DFT results

| formula | symmetry | case | method | calculated electronic band gap [eV] | experiment |
|---|---|---|---|---|---|
| Ga2Te3 | I41md | - | HSE06 | 1.72 | Ga2Te3 (sphalerite type, F-43m): band gap 1.1 eV |
| rhombohedral SrMg$_2$Sb$_2$O$_8$ | R-3 | using the SrMg$_2$P$_2$O$_8$ cell parameters | HSE06 | 4.10 | - |
| tetragonal LiAgSc$_2$Te$_4$ | I-4 | - | HSE06 | 2.34 | - |
| AgHg2InSe4 | Cm | - | TPSS | 0.00 | - |
| Sr2SCl2 | P-3m1 | - | rev-vdW-DF2 | 3.70 | - |
| tetragonal gadolinium orthovanadate | P4/nbm | uniaxially strained by -1% along [110] | HSE06 | 3.79 | - |
| tetragonal YPdAuAg | I-4m2 | - | HSE06 | 0.00 | - |
| CaO | F-43m | - | HSE12s | 4.95 | CaO (Fm-3m): band gap 7.0 eV |
| Bi2S3 | R-3c | - | r²SCAN | 1.28 | Bi2S3 (orthorhombic, Pnma): band gap 1.3 eV |
| orthorhombic LiTiNO | Pmmn | - | r²SCAN | 1.44 | - |
| monoclinic LaYTa$_2$O$_8$ | P2 | +1.2% equibiaxial strain in (001) | HSE06 | 5.58 | - |
| trigonal In$_2$GaAlN$_4$ | P3m1 | - | HSE06 | 1.55 | - |